Cs3Mn3V4O16 (P-1): theory against experiment

### Volume
| source | value | notes |
|---|---|---|
| r²SCAN+U | 16.79 Å³/atom | calculated |
| measured | 16.60 Å³/atom | diffraction |